Simulation summary

Calculations on MgCdS2 in P3m1 (-1% uniaxial strain along [1-100]) with r²SCAN yield a theoretical band-gap energy of 2.46 eV.

Calculations on K₂SnGeCl₆ in Pm, no. 6 with GGA-PBEsol yield a volume of 29.1 A^3/atom.

Calculations on Pt3Cd3Sn2 in Pm with PET-OMAD-S (machine-learned potential) yield a G_Hill of 21.68 GPa, a Young's modulus E in the Hill approximation of 60.29 GPa, a VRH Poisson's ratio of 0.391, a polycrystalline P-wave velocity of 3.083 km/s, a polycrystalline shear wave velocity of 1.306 km/s and a Debye temperature from elastic constants of 164.9 K.

Calculations on Cd₂SSe in P3m1, no. 156 with revPBE+D3(BJ) yield a theoretical minimum direct band gap of 0.870 eV.

With GGA-PBE, we obtain for sodium telluride (Na₂Te) in Fm3̄m, no. 225 (+1.6% axial strain in the [111] direction) a unit-cell parameter a of 7.361 Å, a density ρ of 2.892 g/cm3, an average nearest-neighbor distance of 3.178 Å, a shortest Na nearest-neighbour distance of 3.178 Å, a maximum first-shell Na–neighbour separation r_max of 3.216 Å and a mean ε_trans of -0.380 %. Experiment gives unstrained Na2Te (Fm-3m) a = 7.314 Å (diffraction) and a density of 2.9 g/cm³.

Calculations on TiMoN2 in P-3m1 (on the lattice of ZrMoN2) with GGA-PBEsol (remark: doubtful) yield a mean density of states in a window of roughly ±0.2 eV centred on EF of 0.310 states/eV per atom.

Calculations on rutile MoO₂ (initial structure: rutile) with GGA-PBE (remark: doubtful) yield a mean density of states in a window of roughly ±0.2 eV centred on EF of 0.301 states/eV per atom and an electron spin polarization in an energy window around EF of 66.30 %.

Calculations on ruthenium sulfide (RuS₂) in Pnnm, no. 58 with GGA-PBEsol (remark: without LO-TO splitting) yield an ω_max(Γ) of 482 1/cm.

With r²SCAN, we obtain for molybdenum arsenide (MoAs₂) in C2/m, no. 12 a shortest As nearest-neighbour distance of 2.439 Å and a maximum first-shell As–neighbour separation r_max of 2.948 Å.

With rev-vdW-DF2, we obtain for Mo4S4Se3Te in Pm (remark: doubtful) an electron band mass of 0.56 m_e.

With GGA-PBEsol, we obtain for lithium bismuth chloride (LiBiCl₆) in R3̄, no. 148 (-1% axial strain in the [0001] direction) (remark: without LO-TO splitting) an ω_max(Γ) of 270 1/cm.

With SevenNet-l3i5 (machine-learned potential), we obtain for Ta3NbTi2C6 in Pm (+1.5% biaxial strain in the (001) plane) a volume of 11.1 A^3/atom.

With GGA-PBEsol, we obtain for europium indium silicide (EuIn₂Si₂) in P4mm, no. 99 (lattice fixed to that of CaIn₂Si₂) (remark: doubtful) a mean density of states in a window of roughly ±0.2 eV centred on EF of 0.442 states/eV per atom and an electron spin polarization in an energy window around EF of 52.77 %.

With optB88-vdW, we obtain for NbMoSe₂Te₂ in P6̄m2, no. 187 (biaxial ε∥ = -1%, (0001) plane) a volume of 24.7 A^3/atom.

With SevenNet-l3i5 (machine-learned potential), we obtain for lanthanum lutetium aluminum oxide (LaLuAl₂O₆) in P4/mmm, no. 123 a volume of 10.5 A^3/atom.

With LDA, we obtain for indium telluride (In₃Te₄) in R3̄m, no. 166 (biaxial ε∥ = +1.6%, (0001) plane) a volume of 29.9 A^3/atom.

Calculations on a 2D form of BiInSb₄Te₉ with GGA-PBE (remark: doubtful: the k-points may have missed a band edge, or a crossing of bands) yield a theoretical band-gap energy of 0.49 eV.

With CHGNet 0.3.0 (machine-learned potential), we obtain for indium aluminum antimonide (InAl₃Sb₄) in R3m, no. 160 a volume of 31.4 A^3/atom.

Calculations on a 2D form of BiSbTe₃ (in-plane strain: +3%, biaxial) with PET-OMAD-S (machine-learned potential) yield a min. optical phonon freq. at Γ (imag. as negative) of 40.81 1/cm.

With LDA, we obtain for the Cd-Sn compound Cd₇Sn in P4/mmm, no. 123 ([001], [100] shear strain component = +4.5%) a mean density of states in a window of roughly ±0.2 eV centred on EF of 0.324 states/eV per atom and a shear component of the stress tensor of -0.148 GPa.

With GGA-PBE, we obtain for WNb2C3 in P-3m1 (at 10 GPa) a relative volume change of -2.889 %.

Calculations on Ga5As2Sb3 in R3m (-1% biaxial strain in the (0001) plane) with SevenNet-l3i5+D3(BJ) (machine-learned potential) yield a strain energy of 1.690 meV per atom and a ⟨σ∥⟩ (tension positive) of -1.074 GPa.

With GGA-PBE, we obtain for the Pt-Ga compound Pt₂Ga₃ in P3̄m1, no. 164 (lattice fixed to that of Pt₂Al₃) a mean density of states in a window of roughly ±0.2 eV centred on EF of 0.228 states/eV per atom.

With GGA-PBE, we obtain for a 2D form of vanadium telluride (VTe₂) (uniaxial ΔL/L0 = +2.25% along the in-plane direction orthogonal to a shortest lattice vector) a vacuum work function of 4.61 eV.

With GGA-PBE, we obtain for SnGeC₆ in P4̄2m, no. 111 a polycrystalline shear wave velocity of 5.396 km/s and a Debye temperature from elastic constants of 834.9 K.

With GGA-PBEsol, we obtain for fluorite-type Al₂Cu (biaxial ε∥ = +1%, (111) plane) a unit-cell parameter a of 5.757 Å, a density ρ of 4.091 g/cm3, an average nearest-neighbor distance of 2.478 Å, a shortest Cu nearest-neighbour distance of 2.478 Å, a maximum first-shell Cu–neighbour separation r_max of 2.498 Å and a relative change in the (111) interplanar spacing of -0.578 %. Experiment gives unstrained Al2Cu (θ, I4/mcm) a density of 4.27 g/cm³.

Calculations on Cd₄S₃Se in P3m1, no. 156 (biaxial ε∥ = -0.5%, (0001) plane) with Stillinger-Weber (force field) yield a strain energy of 0.519 meV per atom and a ⟨σ∥⟩ (tension positive) of -0.663 GPa.

Calculations on Pb2SnTiO6 in P4mm with revPBE (remark: doubtful: it includes the strain energy of another functional's geometry) yield an E_f of -1.67 eV/atom.

Calculations on InGa₂Sb₂As in Imm2, no. 44 with PET-OMat-S (machine-learned potential) yield a Debye temperature from elastic constants of 237.1 K.

With HSE, we obtain for lead manganese mercury oxide (Pb₂MnHgO₄) in P4/mmm, no. 123 (P = 2.5 GPa) a theoretical band-gap energy of 1.00 eV.

Calculations on YSc2Ga2N5 in Imm2 (+1.6% uniaxial strain along [001], other dimensions held) with r²SCAN yield an average nearest-neighbor distance of 2.182 Å, a shortest Y nearest-neighbour distance of 2.294 Å and a maximum first-shell Y–neighbour separation r_max of 2.439 Å.

Calculations on yttrium scandium indium nitride (YSc₂In₂N₅) in R3̄m, no. 166 with WC yield an electron band mass of 0.57 m_e.